At the r2SCAN+U level, schafarzikite-type CoSb<sub>2</sub>O<sub>4</sub> shows a maximum on-site magnetic moment of 2.61 μB, a μ_0M_s of 0.00 T and an energetic preference for ferromagnetism over the lowest-lying alternative ordering of -5 meV per magnetic atom. When CoSb2O4 (P42/mbc) is measured, the ordered moment is 3.73 μB (for Co).

According to DFT (PBE), LaGd<sub>2</sub>FeC [Pnma] has a maximum on-site magnetic moment of 6.94 μB, a μ_0M_s of 1.47 T and a magnitude of the spin polarisation of the Fermi-level density of states of 25 %.

At the DFT (r2SCAN) level, KTl [P-62m] shows a magnetization M of 0.00 μB/atom.

According to r2SCAN+U, MnFeF<sub>4</sub> [C2/m] has an atomic volume of 12.5 Å³ per atom.